Calculated properties

At the DFT-PBEsol level, trigonal Ta<sub>2</sub>Nb<sub>2</sub>CN (space group P-3m1, trigonal) shows a bulk modulus K of 262 GPa. At the WC level, A15 V<sub>3</sub>Ir (+1.2% biaxial strain in the (111) plane) shows an electronic DOS in a window of about ±0.2 eV centered on the Fermi energy of 0.689 states/eV per atom. At the WC level, rhombohedral Hf<sub>2</sub>IrCo<sub>3</sub> (space group R-3m, rhombohedral) shows a computed band gap of 0.00 eV. According to DFT-PBEsol, tetragonal TaNi<sub>2</sub>B<sub>2</sub> (space group I4/mmm, tetragonal) has a lowest zone-centre optic mode frequency (negative when imaginary) of 160.2 cm^-1, a basal-plane ρ<sub>e</sub>-ph at 300 K of 17.80 μΩ·cm, a phonon-limited resistivity along the c axis at 300 K of 7.152 μΩ·cm, a total EPC strength λ of 0.287 and an electron mean free path λ (300 K) of 8.651 nm. At the DFT-r2SCAN level, orthorhombic TaZr<sub>2</sub>TiN<sub>4</sub> (space group Pmm2, orthorhombic) shows a total EPC strength λ of 0.554 and an electron mean free path λ (300 K) of 5.091 nm. According to r2SCAN+rVV10, V2Co3 (space group I4/mmm) (at 8 GPa) has a net spin moment of 0.43 μB per atom. According to MACE-MPA-0 (machine-learned potential), InGaAl2Sb3As (space group No. 8) has an E<sub>f</sub> of -0.01 eV atom⁻¹. According to MACE-MPA-0 (machine-learned potential), trigonal Ta<sub>2</sub>Ti<sub>4</sub>C<sub>3</sub>N<sub>3</sub> (space group P3m1, trigonal) has a lowest zone-centre optic mode frequency (negative when imaginary) of 70.83 cm^-1. According to PET-OMAD-S (machine-learned potential), cubic SrIn<sub>5</sub> (space group F-43m, cubic) has an E<sub>f</sub> of -0.19 eV atom⁻¹. According to MACE-MPA-0 (machine-learned potential), tetragonal Fe<sub>3</sub>CoPt<sub>2</sub> (space group P4/mmm, tetragonal) has a lowest zone-centre optic mode frequency (negative when imaginary) of 67.22 cm^-1. According to r2SCAN+D3(BJ), monoclinic ZrSn<sub>2</sub>S<sub>2</sub>Se<sub>4</sub> (space group C2/m, monoclinic) (at 2 GPa) has a lowest zone-centre optic mode frequency (negative when imaginary) of 34.66 cm^-1. According to DFT-HSE06, chalcopyrite copper indium telluride (-1.5% biaxial strain in the (110) plane, other dimensions held) has an average nearest-neighbor distance of 2.630 Å, a shortest Cu–neighbor distance in the first coordination shell of 2.578 Å and a longest Cu bond length in the first coordination shell of 2.584 Å. At the DFT-HSE06 level, tetragonal potassium azide (-1% uniaxial strain along [100]) shows a computed smallest direct gap of 5.556 eV. At the DFT-r2SCAN level, orthorhombic lanthanum scandate (space group Pnma, orthorhombic) (+1.2% uniaxial strain along [010]) shows an a of 5.777 Å, a b-axis lattice constant of 8.194 Å, a unit-cell parameter c of 5.659 Å, a volumetric mass density of 5.749 g/cm^3, an average nearest-neighbor distance of 2.159 Å and a shortest Sc–neighbor distance in the first coordination shell of 2.093 Å. Experiment gives LaScO3 (Pnma) a = 5.794, b = 8.095, c = 5.678 Å (295 K, on the paper's own axes). Experiment gives unstrained LaScO3 (perovskite, Pnma) a density of 5.786 g/cm³ (from unit-cell volume). At the PET-MAD-S 1.6 (machine-learned potential) level, monoclinic La<sub>3</sub>SbBiAs (space group C2/c, monoclinic) (at 0.5 GPa) shows a lowest zone-centre optic mode frequency (negative when imaginary) of 63.28 cm^-1. At the SevenNet-l3i5 (machine-learned potential) level, CuHg2BSe2S2 (space group Pmn21) (remark: without LO-TO splitting) shows a top zone-centre optical mode of 625 cm^-1. At the DFT-r2SCAN level, monoclinic Al<sub>3</sub>Ga<sub>5</sub>P<sub>3</sub>As<sub>4</sub>Sb (space group Pm, monoclinic) shows an electron effective mass of 0.12 m_0. At the DFT (LDA) level, LaZnGa2 (space group R-3m) (remark: doubtful: it includes the strain energy of another functional's geometry) shows an E<sub>f</sub> of -0.48 eV atom⁻¹. At the DFT (LDA) level, trigonal Sr<sub>3</sub>STe<sub>2</sub> (space group P-3m1, trigonal) shows an electron effective mass of 0.34 m_0. According to DFT-HSE06, orthorhombic Ru<sub>3</sub>Ir (space group Pmm2, orthorhombic) has an electronic DOS in a window of about ±0.2 eV centered on the Fermi energy of 0.688 states/eV per atom and a mean Fermi velocity ⟨v<sub>F</sub>⟩ of 6.643 10⁵ m/s. According to DFT-r2SCAN, monoclinic SbTe<sub>5</sub> (space group P2/m, monoclinic) (+2% biaxial strain in the (001) plane) has an average volume per atom of 33.8 Å³ per atom. At the TPSSh level, SrHfO3 (space group Cmcm) (+1% biaxial strain in the (001) plane) shows a computed smallest direct gap of 5.045 eV. Experimentally, SrHfO3 (Pnma) has a band gap of 6.1 eV (film, spectroscopic ellipsometry). According to DFT-r2SCAN, cubic calcium fluoride (remark: without LO-TO splitting) has a top zone-centre optical mode of 328 cm^-1. As measured, it has a highest zone-centre phonon of 323 cm⁻¹ (fluorite, single crystal, 300 K, Raman spectroscopy). According to DFT-PBEsol, orthorhombic SrLiIn<sub>4</sub>Pd<sub>2</sub> (space group Immm, orthorhombic) has an average volume per atom of 21.6 Å³ per atom. According to PBEsol+D3(BJ), monoclinic Sn<sub>4</sub>SiGe<sub>3</sub> (space group Cm, monoclinic) (+1% uniaxial strain along [001]) has an average volume per atom of 28.0 Å³ per atom. At the vdW-DF-cx level, monoclinic PtS<sub>2</sub>Cl<sub>2</sub> (space group C2/m, monoclinic) shows a computed band gap of 0.91 eV. At the DFT-HSE06 level, tetragonal Ca<sub>2</sub>HgNP (space group P4/mmm, tetragonal) shows a bulk modulus K of 74 GPa. At the DFT-r2SCAN level, rhombohedral Ga<sub>5</sub>P<sub>3</sub>Sb<sub>2</sub> (space group R3m, rhombohedral) (+1.6% uniaxial strain along [11-20], other dimensions held) (remark: without LO-TO splitting) shows a top zone-centre optical mode of 360 cm^-1. At the PET-MAD-S 1.6 (machine-learned potential) level, cubic KSrHgP (space group F-43m, cubic) shows an average volume per atom of 28.4 Å³ per atom. According to DFT-PBEsol, rhombohedral Sr<sub>2</sub>PtZn (space group R3m, rhombohedral) has an electrical resistivity at 300 K of 17.3 μΩ·cm. According to DFT-r2SCAN, tetragonal BaAu<sub>2</sub>Ga<sub>2</sub> (space group I4/mmm, tetragonal) (+1.5% uniaxial strain along [001]) has a ⟨ε<sub>⊥</sub>⟩ of -0.516 %. At the DFT (LDA) level, O1-nickel dioxide (+1.2% shear strain between [1-100] and [0001]) (remark: doubtful: it relaxed to a cell whose proportions differ from the given one's by over 8%) shows a computed smallest direct gap of 0.875 eV.